Calculated properties

Formula & Space group & System & Functional & Remark & Result & measured \\
\hline
V₂O₅ & Pbam, no. 55 & - & PBEsol & doubtful: it relaxed to a cell whose proportions differ from the given one's by over 8% & average electron effective mass 0.88 mₑ & - \\
AgCd₂GaS₄ & Pmn2₁, no. 31 & -3% (001) biaxial strain & HSE06 & - & calculated VBM–CBM gap 2.17 eV & unstrained AgCd2GaS4 (Pmn21): band gap = 2.28 eV (single crystal, 297 K, optical absorption edge) \\
RaPtCl₆ & R3̄m, no. 166 & +1.5% biaxial (0001) strain at constant perpendicular cell length & PET-MAD-S 1.6 (machine-learned potential) & - & strain energy 1.395 meV per atom; avg. in-plane stress (+ = tension) 0.521 GPa & - \\
CdGa₂AsPO₇ & R3, no. 146 & - & HSE06 & - & calculated density 4.421 g/cm^3; mean NN distance 1.772 Å; cell parameter a 5.093 Å; lattice parameter c 23.56 Å; average Cd-site bond length (6 nearest neighbors) 2.399 Å & - \\
MnCoGe & P6₃/mmc, no. 194 & - & PBEsol & - & net spin moment 0.95 μB/atom & net moment = 0.927 μB/atom \\
Sn₃SeTe₂ & Pmmn, no. 59 & - & CHGNet 0.3.0 (machine-learned potential) & doubtful: it relaxed to a cell whose proportions differ from the given one's by over 8% & average volume per atom 31.5 Å^3/atom & - \\
Ag2InSbSe4 & I-4m2 & - & vdW-DF2 & - & N(E) within ~0.2 eV of E_F 0.268 states/eV per atom & - \\
CuBS₂ & P2₁, no. 4 & - & r2SCAN & - & average volume per atom 15.8 Å^3/atom & - \\
PbTiGe2O7 & C2 & - & SevenNet-0 (machine-learned potential) & without LO-TO splitting & highest phonon wavenumber at q = 0 (without LO–TO splitting) 812 cm^-1 & - \\
HgZnO₂ & R3̄m, no. 166 & - & optB88-vdW & - & calculated lowest direct bandgap 0.887 eV & - \\
C₆H₁₈BGaO & P2₁/c, no. 14 & P = 0.5 GPa & rVV10 & - & hole effective mass m_h* harmonically averaged over directions 3.736 mₑ & - \\
Sc₃As₂Se & P3̄m1, no. 164 & uniaxial strain ∥ [112̄0]: +1% & PBEsol & - & N(E) within ~0.2 eV of E_F 0.286 states/eV per atom; strain energy 0.730 meV per atom; σ_uniaxial (tensile > 0) 1.288 GPa & - \\
Mn₃Co₄ & I4mm, no. 107 & - & r2SCAN & - & calculated density 7.645 g/cm^3; mean NN distance 2.457 Å; cell parameter a 2.871 Å; lattice parameter c 21.11 Å; minimum Co–neighbor distance d_min 2.416 Å & - \\
CuPS₃ & P1̄, no. 2 & - & HSE06 & - & calculated VBM–CBM gap 0.00 eV & CuPS3 (P42/mnm): band gap = 2.2 eV (298 K, UV-vis diffuse reflectance) \\
ZrNbGaC & P6̄m2, no. 187 & P6̄m2 ordering, 0% unlike pairs & r2SCAN+rVV10 & - & average volume per atom 15.6 Å^3/atom & - \\
Li₂O & P4₂/mnm, no. 136 & - & LDA & - & E_form -2.12 eV per atom & Li2O (anti-CaF2 type, Fm-3m): formation enthalpy = -599.1 kJ/mol \\